PET-OMAD-S (machine-learned potential) run on ordered AlP0.5As0.25Sb0.25 (space group #160), -1.5% biaxial strain in the (0001) plane finished: E_strained − E_unstrained = 4.640 meV per atom, average in-plane normal stress (+ tensile, − compressive) = -2.169 GPa
HSE06 run on RbOsF6 (space group #166) (remark: without LO-TO splitting) finished: highest-frequency Γ mode without LO–TO splitting = 695 cm^-1
EAM (force field) run on Zr2PdAu (space group P4/mmm) finished: wavenumber of the lowest-lying optical phonon at the Brillouin zone centre (negative if imaginary) = 77.76 cm^-1
r2SCAN-L run on Cu2SnS3 (dicopper tin trisulfide) (space group #44), +1% biaxial strain in the (001) plane finished: electronic DOS in a window of about ±0.2 eV centered on the Fermi energy = 0.060 states/eV per atom
GGA-PBEsol run on LuScIn (space group #129) finished: calculated electronic band gap = 0.00 eV
GGA-PBEsol run on InGa3VSb5 (space group #160) finished: volume per atom = 29.7 Å³ per atom
LDA run on Rb2Sb2STeSe2 (space group P1) (remark: doubtful: it includes the strain energy of another functional's geometry) finished: ΔEf = -0.61 eV/atom
HSE06 run on hexagonal GST-147 (space group #164), +2.4% uniaxial strain along [1-100] finished: calculated electronic band gap = 0.39 eV [observed: GeSb4Te7 (amorphous): optical gap = 0.5 eV (film, optical transmission)]
GGA-PBEsol run on Li2AcAlSe3S (space group #8) finished: wavenumber of the lowest-lying optical phonon at the Brillouin zone centre (negative if imaginary) = 74.89 cm^-1, ε∞ (isotropic average) = 6.337, directionally averaged long-wavelength refractive index = 2.517
HISS run on Pb3GeSe4 (space group P4/mmm) finished: me* = 0.15 m₀
HSE06 run on RuGa2 (space group Fddd), at 4.5 GPa finished: volume per atom = 13.6 Å³ per atom
vdW-DF3-opt2 run on B2NP (space group #115) finished: ΔEf = -0.46 eV/atom
PET-OMat-S (machine-learned potential) run on ScAsS (space group #129) (remark: without LO-TO splitting) finished: highest-frequency Γ mode without LO–TO splitting = 268 cm^-1
r2SCAN+D3(BJ) run on RuO4 (space group I-42m), at 6 GPa (remark: without LO-TO splitting) finished: highest-frequency Γ mode without LO–TO splitting = 976 cm^-1
r²SCAN run on Sn3HfO8 (space group #71) finished: volume per atom = 12.2 Å³ per atom
r²SCAN run on CrFeCoSn (space group #216) (remark: doubtful: the cells may be in different spin or electronic states, so their differences needn't come from the stated change; without LO-TO splitting) finished: highest-frequency Γ mode without LO–TO splitting = 262 cm^-1
PET-OMat-S (machine-learned potential) run on ordered Hf2.5Ti0.5Fe2Ni (space group #139) finished: ΔEf = -0.35 eV/atom
PET-MAD-S 1.6 (machine-learned potential) run on Sc2PdCuAl4 (space group Amm2) (remark: without LO-TO splitting) finished: highest-frequency Γ mode without LO–TO splitting = 371 cm^-1
r²SCAN run on AuBS2 (space group #122) finished: me* = 0.23 m₀
GGA-PBEsol run on ordered In0.4Al0.6N (space group #160) (remark: without LO-TO splitting) finished: highest-frequency Γ mode without LO–TO splitting = 820 cm^-1
GGA-PBEsol run on MnRu2Sn (space group #123) finished: electronic DOS in a window of about ±0.4 eV centered on the Fermi energy = 0.493 states/eV per atom, spin polarisation near the Fermi level = 52.48 %, highest zone-center phonon frequency of the computed cell = 289.2 cm^-1, max. atomic spin moment ms = 3.233 μB [observed: MnRu2Sn (Fm-3m): ordered moment = 3.4 μB (for Mn, 15 K, neutron powder diffraction)]
r²SCAN run on BaNiBiO6 (space group #149) finished: wavenumber of the lowest-lying optical phonon at the Brillouin zone centre (negative if imaginary) = 83.09 cm^-1
r²SCAN run on HfRuCoSi (space group #216) finished: total magnetic moment per atom = 0.25 μ_B/atom
PET-OMAD-S (machine-learned potential) run on Ba2Rh (space group #164) finished: volume per atom = 42.8 Å³ per atom
GGA-PBEsol run on MgPb2Zn2S5 (space group #160) finished: ΔEf = -0.69 eV/atom
r2SCAN+rVV10 run on Ti2VSi2Ge (space group Cmmm) finished: electronic DOS in a window of about ±0.2 eV centered on the Fermi energy = 0.551 states/eV per atom
GGA-PBEsol run on CsRbPdF4 (space group #47) finished: volume per atom = 22.1 Å³ per atom
optB88-vdW run on Ta3VMo2 (space group #123) finished: electronic DOS in a window of about ±0.2 eV centered on the Fermi energy = 1.085 states/eV per atom
GGA-PBEsol run on ordered Zn0.5Cd0.5P2 (space group #7) (remark: without LO-TO splitting) finished: highest-frequency Γ mode without LO–TO splitting = 464 cm^-1
GGA-PBEsol run on La2AuAg3 (space group #25) finished: volume per atom = 23.4 Å³ per atom
r²SCAN run on ordered Mg0.5Zn0.5Se0.5S0.5 (space group #1), -2.4% biaxial strain in the (001) plane finished: a-axis lattice constant = 3.755 Å, unit-cell parameter b = 6.083 Å, c-axis lattice parameter = 7.845 Å, D_calc = 3.851 g/cm³, average nearest-neighbor distance ⟨dNN⟩ = 2.385 Å, distance from sulfur to the closest atom in its first coordination shell = 2.311 Å
r²SCAN run on Y2ScPt6Pd3 (space group C2/m), +1.5% biaxial strain in the (010) plane, other dimensions held (remark: without LO-TO splitting) finished: highest-frequency Γ mode without LO–TO splitting = 201 cm^-1